ordered Sr0.25Ca0.75S [Cmmm]
functional: r2SCAN
formation energy per atom: -2.45 eV per atom

TiVSTe3 [P3m1], on the lattice of TiTaSTe3
functional: HSE06
density of states N(E) averaged over approximately EF ± 0.2 eV: 0.269 states/eV per atom
spin polarization around the Fermi energy: 31.69 %
largest local spin magnetic moment μ_spin: 1.817 μ_B

Cu2ZnSnSe4 [Pmn21]
functional: rSCAN
remark: doubtful: it includes the strain energy of another functional's geometry
formation energy per atom: -0.47 eV per atom
observed: Cu2ZnSnSe4 (I-4): formation enthalpy = -392 kJ/mol (calorimetry of direct synthesis from the elements)

CaInNO [Pca21]
functional: SevenNet-l3i5 (machine-learned potential)
atomic volume: 17.1 Å³/atom

BaLaNSe [Pca2_1]
functional: HSE06
computed direct band gap: 2.184 eV

BaAl2ZrO6 [P2_1/c]
functional: PBEsol
bulk modulus B0: 127 GPa

In2Al4As3P3 [P3m1], +0.75% (0001) biaxial strain
functional: HSE06
a: 4.068 angstrom
cell length c: 19.75 angstrom
ρ: 3.844 g/cm3
average nearest-neighbor distance ⟨dNN⟩: 2.427 angstrom
minimum distance from As to its nearest neighbors: 2.442 angstrom
longest As–X distance (X = first-shell neighbor): 2.638 angstrom

RhPt5Al4 [P4/mmm]
functional: MACE-MPA-0 (machine-learned potential)
formation energy per atom: -0.80 eV per atom

C12H10As2Te2 [P1]
functional: r²SCAN+D3(BJ)-ATM+SOC
electron effective mass: 2.28 m_e

hexagonal lanthana
functional: PBEsol
a: 3.905 angstrom
cell length c: 6.036 angstrom
ρ: 6.789 g/cm3
average nearest-neighbor distance ⟨dNN⟩: 2.418 angstrom
minimum distance from O to its nearest neighbors: 2.348 angstrom
longest O–X distance (X = first-shell neighbor): 2.697 angstrom
observed: a = 3.937, c = 6.13 Å (hexagonal), density = 6.51 g/cm³ (hexagonal, X-ray)

V3S4Se2 [P3m1]
functional: HSE06+D3(BJ)
formation energy per atom: -1.02 eV per atom

MgSc2S4 [R-3m]
functional: r²SCAN+D3(BJ)
a: 3.988 angstrom
cell length c: 35.85 angstrom
ρ: 2.446 g/cm3
average nearest-neighbor distance ⟨dNN⟩: 2.421 angstrom
minimum distance from S to its nearest neighbors: 2.341 angstrom
longest S–X distance (X = first-shell neighbor): 2.468 angstrom